Computed values

At the PET-OMat-S (machine-learned potential) level, BeCuS2 (beryllium copper sulfide) [No. 115] shows a formation energy of -0.58 eV/atom.
At the vdW-DF-C09 level, Ti2CGe MAX phase (remark: doubtful: it includes the strain energy of another functional's geometry) shows a formation energy of -0.94 eV/atom.
Experimentally, ZnSe (cubic, F-43m) at ambient pressure has a band gap of 2.6 eV. At the DFT (PBEsol) level, ZnSe (zinc selenide) (at 0.5 GPa) shows a theoretical band gap of 1.28 eV.
According to DFT (LDA), RuNiSi2 (ruthenium nickel silicide) [No. 123] (remark: doubtful: it includes the strain energy of another functional's geometry) has a formation energy of -0.55 eV/atom.
Measurements on Ir (Fm-3m) find a product of resistivity and mean free path of 3.8 10⁻¹⁶ Ω m² (film, 295 K, by Fuchs' model, Fuchs-Sondheimer fit of resistivity against thickness). According to optB88-vdW, fcc Ir [Fm-3m] (-3% biaxial strain in the (001) plane) has a density of states within about 0.2 eV of the Fermi level of 0.937 states/eV per atom, a mean Fermi velocity of 7.870 10⁵ m/s, a Drude plasma energy (mean over directions) of 10.82 eV, a Drude plasma energy (in the basal plane) of 10.65 eV, a Drude plasma energy (along c) of 11.15 eV and a resistivity times mean free path, ρλ (mean over directions) of 3.602 10⁻¹⁶ Ω m².
At the DFT (PBE) level, PtIn2 [Fm-3m] shows a density of states within about 0.2 eV of the Fermi level of 0.391 states/eV per atom and a mean Fermi velocity of 11.05 10⁵ m/s.
According to MACE-MPA-0 (machine-learned potential), TiCuAl intermetallic [No. 107] (remark: without LO-TO splitting) has a highest zone-center phonon of 280 cm-1.
According to DFT (PBEsol), LaInGe [P63/mmc] has an elastic Debye temperature of 244.1 K.
According to PBEsol+SOC, ordered AlAs0.5Sb0.5 [No. 115] (-1% (001) biaxial strain) (remark: without LO-TO splitting) has a highest zone-center phonon of 361 cm-1.
At the DFT (PBEsol) level, WMoCGe [No. 156] shows a formation energy of 0.00 eV/atom.
When unstrained HgF2 (Fm-3m) is measured, the volume is 14.17 Å³/atom (diffraction). According to PBE+D3(BJ), HgF2 [Fm-3m] (-2.4% uniaxial strain along [111]) has a volume of 14.6 Å³/atom.
According to PW91, rock-salt TiC [Fm-3m] (-1.5% uniaxial strain along [111], other dimensions held) has a density of states within about 0.2 eV of the Fermi level of 0.145 states/eV per atom.
According to DFT (PBEsol), ordered AlSb0.75P0.25 [No. 215] has a formation energy of -0.18 eV/atom.
In experiments on Nb (Im-3m), the density is 8.57 g/cm³ (at STP) and a = 3.301 Å (cubic). At the DFT (PBEsol) level, Nb shows a density of 8.835 g/cm³, a mean distance to the nearest neighbour of 2.831 Å, a lattice constant a of 3.269 Å and a mean distance from the Nb site to its 8 nearest neighbours of 2.831 Å.
According to PET-OMAD-S (machine-learned potential), β′-CuZn (remark: without LO-TO splitting) has a highest zone-center phonon of 205 cm-1.
At the DFT (r2SCAN) level, AuCu3-type ScGa3 (-1.5% (111) biaxial strain) shows a resistivity times mean free path, ρλ (along c) of 8.684 10⁻¹⁶ Ω m², an energy relative to the unstrained cell of 3.925 meV/atom and a mean in-plane stress, positive in tension of -2.397 GPa.
At the DFT (r2SCAN) level, ZnCS3 [No. 167] shows a volume of 17.2 Å³/atom.
At the PET-MAD-S 1.6+D3(BJ) (machine-learned potential) level, InGaN2 [P3m1] shows a volume of 13.3 Å³/atom.
In experiments on unstrained Cu2O (Pn-3m), the band gap is 2.1 eV (direct). According to PBE0, Cu2O [Pn-3m] (-1.5% biaxial strain in the (001) plane) has a theoretical smallest direct gap of 2.689 eV.
At the DFT (PBE) level, GaBAs2 [P-4m2] (-3.6% uniaxial strain along [110]) shows a volume of 18.3 Å³/atom.
According to DFT (PBEsol), RhAgCu2 intermetallic [No. 123] has a bulk modulus of 180 GPa.
At the DFT (PBEsol) level, Ti2Mg intermetallic [No. 194] shows a density of 3.728 g/cm³, a mean distance to the nearest neighbour of 2.741 Å, a lattice constant a of 4.660 Å, a lattice constant c of 5.686 Å and a mean distance from the Mg site to its 11 nearest neighbours of 2.910 Å.
According to PET-OMAD-S (machine-learned potential), TiTaNbAl5 [P4/mmm] has an elastic constant C44 of 89.10 GPa and a Poisson's ratio (Hill average) of 0.255.
At the DFT (PBEsol) level, tetragonal SnP shows a resistivity times mean free path, ρλ (in the basal plane) of 8.951 10⁻¹⁶ Ω m² and a resistivity times mean free path, ρλ (along c) of 41.95 10⁻¹⁶ Ω m².
According to DFT (PBE), RuRhAl2 [P4/mmm] has a lowest optical phonon at the zone centre (negative if imaginary) of 148.1 cm⁻¹.
According to MACE-MPA-0 (machine-learned potential), WNbMo2 intermetallic [No. 10] has a shear modulus (Hill average) of 110.0 GPa, a Young's modulus (Hill average) of 294.4 GPa, a Poisson's ratio (Hill average) of 0.337, a longitudinal speed of sound in a polycrystal of 6.141 km/s, a transverse speed of sound in a polycrystal of 3.042 km/s and an elastic Debye temperature of 400.4 K.
Measurements on unstrained AlP (zincblende, F-43m) find a thermal conductivity of 0.9 W/(cm K). According to PET-OMAD-S (machine-learned potential), zinc-blende AlP [No. 216] (-0.8% (110) biaxial strain) has a lowest optical phonon at the zone centre (negative if imaginary) of 435.8 cm⁻¹, a mean lattice thermal conductivity at 300 K of 86.19 W/(m K) and a mean lattice thermal conductivity at 300 K with a single isotope of each element of 86.19 W/(m K).
In experiments on CsBr (Pm-3m), the shear modulus is 8.8 GPa (cubic, 293 K, polycrystal average from single-crystal data), the Young's modulus is 23 GPa (cubic, polycrystal, 293 K), the C11 is 30.7 GPa, the C12 is 7.8 GPa (single crystal, 298 K, adiabatic), the C44 is 7.5 GPa (CsCl structure, single crystal, 298 K, adiabatic, ultrasonic) and the Poisson's ratio is 0.259 (CsCl structure, 300 K, Hill average of single-crystal constants, ultrasonic pulse). At the DFT (LDA) level, CsCl-type CsBr [Pm-3m] shows a shear modulus (Hill average) of 12.34 GPa, a Young's modulus (Hill average) of 31.05 GPa, an elastic constant C11 of 37.02 GPa, an elastic constant C12 of 13.52 GPa, an elastic constant C44 of 12.76 GPa and a Poisson's ratio (Hill average) of 0.258.
According to MACE-MPA-0 (machine-learned potential), NbSiAs [No. 129] (-2% (001) biaxial strain) has an energy relative to the unstrained cell of 15.14 meV/atom and a mean in-plane stress, positive in tension of -7.421 GPa.
According to DFT (PBEsol), TaMo intermetallic [No. 129] has an elastic constant C13 of 169.9 GPa, an elastic constant C33 of 375.3 GPa, an elastic constant C44 of 94.96 GPa, a Poisson's ratio (Hill average) of 0.318, a longitudinal speed of sound in a polycrystal of 5.221 km/s and a transverse speed of sound in a polycrystal of 2.699 km/s.
In the lab, unstrained AlSb (F-43m) shows a density of 4.18 g/cm³ (solid at its melting point). At the DFT (PBEsol) level, AlSb (aluminum antimonide) (+0.5% (001) biaxial strain) shows a density of 4.215 g/cm³, a mean distance to the nearest neighbour of 2.670 Å, a shortest distance from Al to its first shell of neighbours of 2.670 Å, a longest distance from Al to its first shell of neighbours of 2.670 Å and a strain normal to the (001) plane of -0.503 %.
According to DFT (r2SCAN), CuAu-type NaBi has a volume of 28.2 Å³/atom.